DFT results

Formula & Symmetry & Case & observed & Method & Remark & Atomic volume [Å3/atom] \\
\hline
GaAl$_{6}$P$_{3}$As$_{4}$ & C2/m, no. 12 & - & - & PET-OMat-S (machine-learned potential) & - & 17.8 \\
SnPb3C2Ge2 & Pmm2 & - & - & DFT-HSE06 & - & 23.9 \\
Hg$_{2}$ZnSeTe$_{2}$ & Imm2, no. 44 & - & - & Stillinger-Weber (force field) & - & 29.8 \\
AgGaTe2 & I-42d & - & volume = 29.51 Å³/atom (diffraction) & PET-OMAD-S (machine-learned potential) & - & 30.0 \\
Co$_{4}$Hf$_{3}$Ga & Im$\bar{3}$m, no. 229 & - & - & DFT-r2SCAN & - & 14.8 \\
Pb$_{3}$SnSTe$_{3}$ & R3m, no. 160 & +2% uniaxial deformation along [0001] & - & DFT (LDA) & - & 29.9 \\
BaSrOsH$_{6}$ & F$\bar{4}$3m, no. 216 & - & - & DFT-HSE06 & - & 13.4 \\
LaTi$_{2}$MgC & P4/mmm, no. 123 & - & - & DFT-HSE06 & - & 19.5 \\
Ag2LaSi2 & P4/mmm & - & Ag2LaSi2 (I4/mmm): volume = 19.63 Å³/atom (diffraction) & WC & - & 19.5 \\
ZnTl$_{2}$SiP$_{4}$ & I$\bar{4}$2m, no. 121 & - & - & B3LYP+SOC & - & 23.8 \\
VWCuPt & Pmmm & - & - & revTPSS & - & 13.6 \\
SrTiN$_{2}$ & P4/nmm, no. 129 & - & - & DFT (LDA) & - & 13.9 \\
Ca$_{2}$Ta$_{2}$O$_{7}$ & P$\bar{1}$, no. 2 & - & Ca2Ta2O7 (Fd-3m): volume = 12.67 Å³/atom (diffraction) & PET-OMat-S (machine-learned potential) & - & 15.4 \\
Y3Au2Ge & P4/mmm & - & - & DFT-PBEsol & - & 22.2 \\
WCo$_{2}$Ga & P4/mmm, no. 123 & - & - & MACE-MPA-0 (machine-learned potential) & - & 12.4 \\
Sc$_{2}$Se$_{3}$ & Pnma, no. 62 & biaxial ε$_{∥}$ = +4.5%, (001) plane & - & vdW-DF3-opt1 & - & 21.5 \\
NbV$_{2}$ & Fd$\bar{3}$m, no. 227 & - & - & r2SCAN+rVV10 & - & 15.0 \\
Mg$_{2}$B$_{3}$ & C2/m, no. 12 & - & - & DFT-r2SCAN & - & 13.4 \\
CuInS$_{2}$ & P3m1, no. 156 & - & CuInS2 (I-42d): volume = 21.22 Å³/atom (diffraction) & DFT-HSE06 & - & 19.5 \\
GaAl$_{2}$N$_{3}$ & Cc, no. 9 & - & - & DFT-r2SCAN & - & 10.7 \\
Gd$_{3}$GaO & Pm$\bar{3}$m, no. 221 & -2.4% uniaxial deformation along [001] & - & DFT-HSE06 & not the ground state & 21.7 \\
Hf$_{2}$NbSe$_{2}$Te$_{4}$ & P3m1, no. 156 & +0.5% uniaxial deformation along [11$\bar{2}$0] & - & HSE06+D3(BJ) & - & 25.1 \\
VCr$_{3}$ & Fm$\bar{3}$m, no. 225 & - & - & vdW-DF3-opt2 & - & 11.7 \\
Nb3Sn2S5Se5 & P3m1 & - & - & HSE06+D3(BJ) & - & 20.5 \\